First-principles data

1. HfZrTaNb5S12 (space group No. 1): TPSS (remark: doubtful: it includes the strain energy of another functional's geometry) formation energy per atom -1.12 eV per atom
2. Ti2NiAl9 (space group No. 2): GGA-PBEsol formation energy per atom -0.25 eV per atom
3. MgZnSn (space group No. 194): r²SCAN+SOC calculated energy band gap 0.00 eV
4. CdHgZn3S5 (space group No. 160): GGA-PBEsol stiffness matrix element C13 48.10 GPa, stiffness matrix element C33 129.4 GPa, stiffness matrix element C44 21.60 GPa, νH 0.340, longitudinal sound speed in the polycrystalline material 4.435 km s⁻¹, speed of sound (shear waves, polycrystal) 2.182 km s⁻¹
5. AgMnCdAlO4 (space group No. 82): PBEsol+DMFT max. long-lived d moment (PM state) 4.811 μB, largest instantaneous d-shell magnetic moment 4.830 μB
6. CaCdSe2 (space group No. 166), on the lattice of CaMgSe2: HSE calculated min. direct gap 3.067 eV
7. HgTlAlSeTe3 (space group No. 1): PET-OMAD-S (machine-learned potential) formation energy per atom -0.25 eV per atom
8. Sb4O2S2TeSe (space group No. 8), -2% uniaxial strain along [010]: rVV10 E_strain 2.473 meV per atom, uniaxial normal stress (compression negative) -1.569 GPa
9. HfTaIn4 (space group P4/mmm), +1% biaxial strain in the (001) plane: r²SCAN-L DOS within ~0.2 eV of EF 0.511 states/eV per atom, E_strain 2.725 meV per atom, average in-plane stress (tensile positive) 1.601 GPa
10. Hf3Ta3Sn2 (space group No. 155): PET-OMat-S (machine-learned potential) speed of sound (shear waves, polycrystal) 1.521 km s⁻¹, θD from elastic constants 187.5 K
11. InGaB2N4 (space group No. 38), +3.6% uniaxial strain along [010], other dimensions held: r²SCAN+D3(BJ)-ATM E_strain 12.72 meV per atom, uniaxial normal stress (compression negative) 11.46 GPa
12. Pb2CdSnSe4 (space group No. 10): rev-vdW-DF2 (remark: doubtful: it includes the strain energy of another functional's geometry) formation energy per atom -0.51 eV per atom
13. MgAlIn2 (space group I-4m2), +1.5% biaxial strain in the (001) plane: MACE-MPA-0 (machine-learned potential) E_strain 1.425 meV per atom, average in-plane stress (tensile positive) 0.656 GPa
14. ordered BeS0.5Se0.5 (space group No. 115), +1% biaxial strain in the (100) plane: r²SCAN (remark: without LO-TO splitting) highest phonon wavenumber at q = 0 (without LO–TO splitting) 624 1/cm
15. ZrMnZn4 (space group F-43m): r²SCAN+rVV10 formation energy per atom -0.20 eV per atom
16. MgCN2 (space group No. 166), at 16 GPa: r²SCAN unit-cell parameter a 3.078 Å, lattice constant c 13.95 Å, mass density 2.799 g/cc, avg. NN distance rNN 1.434 Å, min. N–1NN distance 1.214 Å, distance from N to its farthest first-shell neighbor 1.214 Å [measured: MgCN2 (R-3m) at ambient pressure: a = 3.273, c = 14.128 Å (powder X-ray diffraction)]